Simulation summary

## C<sub>10</sub>H<sub>8</sub>I<sub>2</sub>N<sub>2</sub>Pd (C2/c)
r²SCAN+rVV10 results
energy of formation: -0.10 eV per atom

## Sb<sub>3</sub>Se<sub>3</sub>O (P6<sub>3</sub>/m), keeping the Bi<sub>3</sub>Se<sub>3</sub>O lattice
PBEsol results
calculated band gap: 0.00 eV

## AuIn2 (Pnma)
PET-MAD-S 1.6 (machine-learned potential) results
volume: 22.5 Å³ per atom
measured: AuIn2 (Fm-3m): volume = 22.91 Å³/atom (diffraction)

## NOBrF<sub>4</sub> (I4cm), at p = 1 GPa
AK13 results
remark: doubtful
mean electron mass: 3.25 electron masses

## HgPt<sub>2</sub>Sc (P4/mmm)
PBEsol results
remark: doubtful: differences from other cells or methods may come from unequal k-meshes, smearings or other settings
shear modulus (Hill average): 47.85 GPa
Young's modulus (Hill average): 131.4 GPa
elastic constant C11: 212.9 GPa
elastic constant C12: 153.0 GPa
elastic constant C13: 141.8 GPa
elastic constant C33: 250.2 GPa

## Cu<sub>5</sub>La (F-43m)
r²SCAN results
lattice constant a: 7.142 Å
density: 8.326 g/cm³
mean distance to the nearest neighbour: 2.637 Å

## Au (Fm-3m), +1.5% (111) biaxial strain
HSE06 results
calculated band gap: 0.00 eV
measured: unstrained Au (Fm-3m): band gap = 0 eV (a metal, no gap)

## ZrHfSiO<sub>6</sub> (I4mm), keeping the HfZrTiO<sub>6</sub> lattice
r²SCAN results
mean electron mass: 0.28 electron masses

## LaNi7O12 (Im-3), at 3 GPa
PET-OMat-S (machine-learned potential) results
volume: 9.7 Å³ per atom

## NiGdO<sub>2</sub> (R-3m)
MACE-MPA-0 (machine-learned potential) results
lowest optical phonon at the zone centre (negative if imaginary): 99.79 cm⁻¹

## Rh<sub>4</sub>MnTi<sub>5</sub> (P4/mmm)
r²SCAN+rVV10 results
energy of formation: -0.72 eV per atom

## Y<sub>3</sub>PSb<sub>2</sub> (P-3m1)
PET-OMAD-S (machine-learned potential) results
remark: without LO-TO splitting
top optical phonon: 261 cm⁻¹

## Ta3W13 (Amm2), +2% uniaxial strain along [010], other dimensions held
r²SCAN results
mean distance to the nearest neighbour: 2.756 Å
shortest distance from W to its first shell of neighbours: 2.731 Å
longest distance from W to its first shell of neighbours: 2.826 Å

## Ir6NiRu (Cmmm), -1.2% biaxial strain in the (001) plane
r²SCAN results
energy relative to the unstrained cell: 9.645 meV/atom
mean in-plane stress, positive in tension: -9.179 GPa

## Ag<sub>2</sub>Cs<sub>3</sub>I (P4/mmm)
PBEsol results
calculated band gap: 0.17 eV

## HgAg<sub>2</sub>GeS<sub>2</sub>Te<sub>2</sub> (Aem2)
TASK results
mean electron mass: 0.12 electron masses

## NiCo<sub>8</sub> (I4/mmm)
MACE-MPA-0 (machine-learned potential) results
lowest optical phonon at the zone centre (negative if imaginary): 161.8 cm⁻¹

## PtCo<sub>2</sub> (Cm)
PBEsol results
volume: 12.3 Å³ per atom

## Ga<sub>3</sub>AlPt<sub>4</sub>Mg<sub>2</sub> (C2/c)
PBEsol results
energy of formation: -0.72 eV per atom

## MnN<sub>2</sub>O<sub>2</sub> (P-3m1)
CAM-B3LYP results
largest spin moment on one atom: 3.025 μB

## NbScO<sub>4</sub> (Cmmm), +1.6% axial strain in the [100] direction
HLE16 results
hole mass (harmonic mean over directions): 2.869 m_e

## Li<sub>2</sub>Au (Immm)
PET-OMAD-S (machine-learned potential) results
energy of formation: -0.43 eV per atom

## AlGaPSb (P3m1), shear strain of +2.25% between the [0001] and [11-20] directions
r²SCAN+D3(BJ) results
energy relative to the unstrained cell: 1.135 meV/atom
shear stress: 0.683 GPa

## Ag3Al4 (R-3m)
PBEsol results
remark: doubtful: the k-mesh, or the interpolation on it, may be too coarse
density of states within about 0.2 eV of the Fermi level: 0.337 states/eV per atom